Simulation summary

LAK gives tetragonal ordered Ga0.75Al0.25P (P-4m2) (+0.75% biaxial strain in the (001) plane) a calculated smallest direct gap of 2.285 eV.
PBEsol+D3(BJ) gives orthorhombic KLiO (potassium lithium oxide) (Cmce) a calculated smallest direct gap of 2.601 eV.
HSE06+D3(BJ) predicts that trigonal ZrSn2S3Se3 (P3m1) (+1% biaxial strain in the (0001) plane) has a calculated smallest direct gap of 1.595 eV, a strain energy Es of 2.229 meV/atom and an average in-plane stress (σxx + σyy)/2 (tensile > 0) of 1.523 GPa.
HSE06 hybrid DFT predicts that CsHO (Cmc21) (+3% biaxial strain in the (001) plane) has a calculated smallest direct gap of 5.088 eV, a strain energy Es of 1.673 meV/atom and an average in-plane stress (σxx + σyy)/2 (tensile > 0) of 0.480 GPa.
QSGW predicts that PbSnO3 (R-3c) has a calculated smallest direct gap of 4.647 eV. In the lab, PbSnO3 (Fd-3m) shows a band gap of 2.8 eV (powder, UV-vis diffuse reflectance).
HLE17 predicts that SnSiGe2 (P-4m2) (at 2 GPa) (remark: doubtful: the gap is so narrow that the bands may be crossed or inverted) has a calculated smallest direct gap of 0.124 eV.
HSE06 hybrid DFT gives Al4NP2Sb (P-4m2) (-0.8% biaxial strain in the (110) plane) a calculated smallest direct gap of 0.830 eV, a strain energy Es of 1.221 meV/atom and an average in-plane stress (σxx + σyy)/2 (tensile > 0) of -1.298 GPa.
r2SCAN meta-GGA predicts that LiGaGe (F-43m) (on the lattice of LiAlGe) has a calculated smallest direct gap of 0.365 eV.
DFT-LDA gives monoclinic CuCdAlTe3 (copper cadmium aluminum telluride) (Cm) a calculated smallest direct gap of 0.600 eV.
HSE06 hybrid DFT predicts that B20 RuGe (P2_13) (+2.25% biaxial strain in the (111) plane, other dimensions held) has a calculated smallest direct gap of 0.680 eV, a strain energy Es of 20.95 meV/atom and an average in-plane stress (σxx + σyy)/2 (tensile > 0) of 10.01 GPa. When unstrained RuGe (B20 cubic, P213) is measured, the band gap is 0.15 eV (ceramic, electrical resistivity).
B3PW91 predicts that trigonal Pb3Sn3S4Se2 (P3m1) (+2% uniaxial strain along [0001]) has a calculated smallest direct gap of 0.996 eV.
HSE06 hybrid DFT gives LiGe2H3O5 (P1) a calculated smallest direct gap of 3.784 eV.
HSE12 gives Pb2CdS2Se (P3m1) a calculated smallest direct gap of 1.350 eV and a harmonic mean of the directional hole effective masses of 0.405 m0.
DFT-LDA predicts that monoclinic Sn2ZrF8 (tin zirconium fluoride) (C2/m) (+1.2% biaxial strain in the (001) plane) has a calculated smallest direct gap of 3.919 eV.
HSE06 hybrid DFT gives trigonal ordered Ba0.5Sr0.5CuAs (P-3m1) (remark: doubtful) a calculated smallest direct gap of 0.878 eV.
TASK predicts that tetragonal Li2BaSnO4 (lithium barium tin oxide) (I-42m) (on the lattice of Li2BaGeO4) has a calculated smallest direct gap of 4.355 eV.
DD-r2SCANH predicts that trigonal ordered ZnSe0.125Te0.875 (P3m1) (-3% biaxial strain in the (10-10) plane) has a calculated smallest direct gap of 1.803 eV.
DD-RSH-CAM gives monoclinic CsAg2Cl2I (P2_1/m) a calculated smallest direct gap of 4.960 eV.
r2SCAN+D3(BJ) gives zinc-blende BeS (F-43m) (+2% uniaxial strain along [110], other dimensions held) a calculated smallest direct gap of 6.053 eV.
HSE06 hybrid DFT gives Sc3In3Ga2N8 (P2/m) (+1.2% biaxial strain in the (010) plane) a calculated smallest direct gap of 2.437 eV.
HSE06 hybrid DFT gives orthorhombic InTaO4 (indium tantalum oxide) (Cmmm) (+1.5% shear strain between [010] and [100]) a calculated smallest direct gap of 4.148 eV.
r2SCAN meta-GGA predicts that trigonal ordered In0.25Al0.75Sb0.25As0.75 (P3m1) (+3% biaxial strain in the (10-10) plane) has a calculated smallest direct gap of 0.441 eV.
HSE06 hybrid DFT predicts that orthorhombic Cu3TaS2Te2 (Cmm2) has a calculated smallest direct gap of 2.476 eV.
evGW0@r2SCAN gives triclinic SICl (P1) (on the lattice of SeICl) a calculated smallest direct gap of 3.416 eV.
DFT (PBEsol) gives ZnSnS3 (R-3) a calculated smallest direct gap of 1.295 eV.
r2SCAN meta-GGA gives orthorhombic Sc2YN3 (scandium yttrium nitride) (Immm) a calculated smallest direct gap of 0.957 eV.
DFT (PBEsol) predicts that tetragonal Tl2HSBr (P4mm) (on the lattice of Tl2HSI) has a calculated smallest direct gap of 1.532 eV.
r2SCAN0 gives rhombohedral LuZnPO (R-3m) (-2.4% uniaxial strain along [1-100], other dimensions held) a calculated smallest direct gap of 2.513 eV.
HISS+SOC gives Sc4GaN5 (I4/m) a calculated smallest direct gap of 2.972 eV and a harmonic mean of the directional hole effective masses of 0.413 m0.
HSE06 hybrid DFT predicts that rhombohedral Al4C3 (-2.4% uniaxial strain along [11-20]) has a calculated smallest direct gap of 2.759 eV.
HSE03 predicts that tetragonal BeGeN2 (I-42d) (+1.6% biaxial strain in the (001) plane) has a calculated smallest direct gap of 4.102 eV. Experimentally, unstrained BeGeN2 (Pmc21) has a band gap of 4.9 eV (powder, diffuse reflectance).
HSE06 hybrid DFT gives tetragonal Ag2ZnSnS4 (silver zinc tin sulfide) (I-42m) (+0.5% biaxial strain in the (110) plane) a calculated smallest direct gap of 1.383 eV, a strain energy Es of 0.370 meV/atom and an average in-plane stress (σxx + σyy)/2 (tensile > 0) of 0.514 GPa.